| Compound | Symmetry | experimental value | Method | Net moment [μB per atom] |
|---|---|---|---|---|
| BaGa2Te4 | I-4 | - | r2SCAN+rVV10 | 0.00 |
| Sc2NiPd | Fm-3m | - | PBE | 0.00 |
| TlSe-type GaInSe$_{2}$ | No. 140 | - | r2SCAN | 0.00 |
| AgLiCl$_{2}$ | No. 186 | - | r2SCAN+rVV10 | 0.00 |
| BiTlO$_{2}$ | No. 15 | - | HSE06+D3 | 0.00 |
| Pb2SnF6 | Pm | - | r2SCAN | 0.00 |
| CoTeS$_{8}$ | No. 1 | - | PBE | 0.00 |
| VAlO$_{4}$ | No. 82 | - | r2SCAN | 0.00 |
| HgNaCsCl$_{4}$ | No. 82 | - | HSEsol | 0.00 |
| huntite-type CeSc$_{3}$B$_{4}$O$_{12}$ | - | - | PBE | 0.05 |
| SnNiF$_{6}$ | No. 148 | - | r2SCAN+rVV10 | 0.00 |
| FeSbSe | P21/c | - | r2SCAN | 0.00 |
| Mo$_{2}$WTe$_{6}$ | No. 8 | - | r2SCAN+rVV10 | 0.00 |
| gamma-MnO$_{2}$H | No. 14 | - | r2SCAN | 0.00 |
| V$_{4}$LiO$_{5}$ | No. 2 | - | r2SCAN+U | 0.00 |
| InNi$_{4}$Zr | No. 216 | - | r2SCAN | 0.04 |
| CoMgO$_{3}$ | No. 2 | - | r2SCAN+U | 0.00 |
| AgCsH$_{2}$ | No. 167 | - | r2SCAN | 0.00 |
| V$_{2}$MnO$_{6}$ | No. 139 | - | PBE | 0.00 |
| RuMgGe | No. 129 | - | r2SCAN | 0.00 |
| CrCa$_{2}$SbO$_{6}$ | No. 163 | CrCa2SbO6 (P21/c): saturation moment per atom = 0.235 μB (polycrystal, 2 K, magnetization) | r2SCAN+U | 0.00 |
| CuPS$_{3}$ | No. 20 | - | r2SCANh | 0.00 |
| fluorite-type ScH$_{2}$ | - | - | r2SCAN | 0.00 |
| Co$_{2}$FeMnB$_{2}$ | No. 42 | - | r2SCAN | 1.30 |